Computed values

r²SCAN run on hexagonal antiperovskite Ba₃BiN finished: volume = 34 Å³ per atom
r²SCAN run on YbNi₄In (space group F4̄3m) finished: ΔEf = -0.3 eV per atom
r²SCAN run on Ti₃NbSb₄ (space group P3̄m1) finished: theoretical density = 6.79 g/cc, signed distance to the hull of all other phases (positive above) = 71 meV per atom, cohesion energy = 4.28 eV per atom, total density of states (TDOS) at EF = 0.92 per eV per atom
r2SCAN+U run on K₂MgCrF₆ (space group P4/mmm) finished: ΔEf = -3.2 eV per atom
r²SCAN run on CsCdNbS₄ (space group I4̄) finished: theoretical density = 3.49 g/cc
r²SCAN run on Hf2Sn2Se5S (space group Pmn21) finished: volume = 28 Å³ per atom
r2SCAN+rVV10 run on Mn₅Fe₂S₈ (space group P4̄) finished: computed min. direct gap = 0.96 eV
r2SCAN+rVV10 run on Sr₃SbI₃ (space group Pm3̄m) finished: theoretical density = 4.35 g/cc, signed distance to the hull of all other phases (positive above) = 9 meV per atom, cohesion energy = 3.61 eV per atom
the learned potential PET-MAD, at its own relaxed structure and not DFT's run on Sn₂AsTe (space group P4/nmm) finished: MLIP-relaxed volume = 28.65 Å³ per atom, formation energy ΔEf with structures relaxed and evaluated by a machine-learned interatomic potential = -0.089 eV per atom, machine-learned force field energy above the hull of competing phases at MLFF-optimised geometries = 82 meV per atom
HSE run on Cs₂Rb₄SbP (space group R3̄m) finished: computed band gap = 1.6 eV
HSE run on ZnPS₃ (space group C2/m) finished: computed min. direct gap = 3.58 eV
r²SCAN run on TlSe-type InTe finished: computed min. direct gap = 0.24 eV; vs lab value: band gap = 0.22 eV (polycrystal, optical absorption)
HSEsol run on KSr₃SnCl₃ (space group Pm3̄m) finished: magnetic moment per atom = 0.0 μ_B/atom
r²SCAN run on LiBaSF (space group P4/nmm) finished: computed band gap = 4.1 eV
r²SCAN run on CsFe2(PO4)2 (space group I-4) finished: theoretical density = 2.87 g/cc, cohesion energy = 5.18 eV per atom, total density of states (TDOS) at EF = 0.77 per eV per atom
GGA-PBE run on KH3F4 (space group R-3c) finished: computed min. direct gap = 7.20 eV